Calculated properties

crystal & symmetry & case & functional & remark & result & lab value \\
\hline
Li₃AsO₄ & I4/mmm, #139 & - & DFT (PBEsol) & - & harmonic average of the effective mass of holes over crystal directions 1.342 m₀ & - \\
CuYCl₄ & P2/m, #10 & - & PET-OMAD-S+D3(BJ) (machine-learned potential) & - & volume 22.0 Å^3/atom & - \\
Ag3Cu3Sn2 & Pmm2 & - & DFT (PBEsol) & - & volume 16.1 Å^3/atom & - \\
Pb2SbVO6 & Pmm2 & - & HSE06 hybrid DFT & - & total magnetic moment per atom 0.12 μ_B/atom & - \\
MgCdZn₂O₄ & Pm, #6 & - & WC & - & harmonic average of the effective mass of holes over crystal directions 0.533 m₀ & - \\
TaMo₂ReS₈ & P2/m, #10 & at 4.5 gigapascals & rev-vdW-DF2 & - & D(E) averaged from about 0.4 eV below to about 0.4 eV above EF 0.466 states/eV per atom & - \\
MnCrGa₂ & Fm3̄m, #225 & [110], [001] shear strain component = +0.75% & DFT-LDA & - & mean nearest-neighbor separation 2.518 Å; minimum first-shell distance around Cr 2.519 Å; longest Cr bond length in the first coordination shell 2.536 Å & - \\
wurtzite AlN & P63mc & +1.5% uniaxial strain along [11-20], other dimensions held & MACE-MPA-0+D3(BJ) (machine-learned potential) & - & strain energy 2.648 meV atom⁻¹; uniaxial stress σ (positive in tension) 5.358 GPa & - \\
Ta₂VSi₃C₆ & P3m1, #156 & - & DFT (PBE) & - & heat of formation 0.01 eV/atom & - \\
rocksalt TiN & - & under biaxial strain of +0.75% in the (110) plane & DFT (PBE) & - & volume 9.7 Å^3/atom & unstrained TiN (Fm-3m): volume 9.51 Å³/atom (diffraction) \\
Cu₂Co₃ & P3̄m1, #164 & - & EAM (force field) & - & lowest optical-branch frequency at the BZ center (negative for an imaginary mode) 85.28 cm-1 & - \\
defect chalcopyrite HgGa₂Se₄ & - & - & DFT (PBEsol) & - & lowest optical-branch frequency at the BZ center (negative for an imaginary mode) 49.57 cm-1 & - \\
β-Ti & - & - & DFT (PBEsol) & - & mass density 4.819 g/cm^3; mean nearest-neighbor separation 2.777 Å; unit cell dimension a 3.207 Å; mean Ti-site bond distance (CN = 8) 2.777 Å & density 4.35 g/cm³ (β, bcc, high-temperature phase), a = 3.32 Å (BCC, above 882 C) \\
Be2SnSiN4 & I-42m & - & DFT-LDA & - & energy relative to the ordered I4̄ structure -19.04 meV atom⁻¹ & - \\
PbSi₅C₆ & Cm, #8 & - & GFN1-xTB (tight binding) & - & calculated bandgap energy 1.59 eV & - \\
CuBiO₃ & R3̄c, #167 & at 6 gigapascals & DFT (PBEsol) & doubtful & D(E) averaged from about 0.2 eV below to about 0.2 eV above EF 0.300 states/eV per atom & - \\
HfZrC₂ & P4/nmm, #129 & - & DFT (PBEsol) & - & D(E) averaged from about 0.2 eV below to about 0.2 eV above EF 0.144 states/eV per atom & - \\
Fe₃P & I4̄, #82 & -1% strain applied along the [001] axis & PET-OMat-S (machine-learned potential) & - & volume 11.1 Å^3/atom & - \\
SnGe₁₃ & Cm, #8 & under biaxial strain of -1% in the (010) plane & DFT (PBE) & - & unit cell dimension a 17.76 Å; length of lattice vector b 4.151 Å; c lattice constant 9.991 Å; mass density 5.166 g/cm^3; mean nearest-neighbor separation 2.490 Å; minimum first-shell distance around Sn 2.611 Å & - \\
TlGaTe₂ & - & 2D sheet & HSE06@PBE & doubtful & IP 5.04 eV & - \\
L12 Pt₃In & Pm3̄m, #221 & - & SevenNet-0 (machine-learned potential) & without LO-TO splitting & ω_max(Γ) 143 cm-1 & - \\
InGaS₂ & P6̄m2, #187 & - & PET-OMat-S+D3(BJ) (machine-learned potential) & without LO-TO splitting & ω_max(Γ) 329 cm-1 & - \\
HgMn₃Te₄ & P3̄m1, #164 & FM & DFT (PBE) & - & volume 26.2 Å^3/atom & - \\
Au₂GaAlS₄ & I4̄, #82 & at 1.5 gigapascals & HSE06@PBE & - & calculated bandgap energy 1.27 eV & - \\
TaMoC₂ & R3̄m, #166 & under biaxial strain of +3.6% in the (101̄0) plane & r2SCAN meta-GGA & - & electronic density of states at the Fermi level N(EF) 0.448 states/eV per atom; Fermi velocity averaged over the Fermi surface 6.213 10⁵ m/s & - \\
SrSnO₃ & R3̄, #148 & -3% strain applied along the [0001] axis & DFT (PBEsol) & - & unit cell dimension a 5.648 Å; c lattice constant 15.61 Å; mass density 5.876 g/cm^3; mean nearest-neighbor separation 2.138 Å; minimum first-shell distance around Sn 2.071 Å; longest Sn bond length in the first coordination shell 2.131 Å & unstrained SrSnO3 (perovskite, Pnma): density 6.434 g/cm³ (from unit-cell volume) \\
HfMoO₄ & P2₁/c, #14 & - & SevenNet-0 (machine-learned potential) & - & lowest optical-branch frequency at the BZ center (negative for an imaginary mode) 85.13 cm-1 & - \\
TaNbCN & Pm, #6 & under biaxial strain of +1% in the (001) plane & DFT (PBEsol) & - & D(E) averaged from about 0.2 eV below to about 0.2 eV above EF 0.543 states/eV per atom; strain energy 4.857 meV atom⁻¹; average of the two in-plane principal stresses (tension taken as positive) 7.150 GPa & - \\
hcp Ir & P6₃/mmc, #194 & - & TPSS & - & D(E) averaged from about 0.2 eV below to about 0.2 eV above EF 1.187 states/eV per atom & - \\
BN & P6̄m2, #187 & - & r2SCAN+rVV10 & - & volume 8.7 Å^3/atom & BN (F-43m): volume 5.91 Å³/atom (diffraction) \\
CaSn & Cmcm & - & DFT (PBEsol) & - & volume 29.4 Å^3/atom & - \\
rock-salt PbTe & Fm-3m & - & DFT (PBEsol) & without LO-TO splitting & ω_max(Γ) 43 cm-1 & highest zone-centre phonon 25.81 cm⁻¹ (rocksalt, single crystal, 100 K, inelastic neutron scattering) \\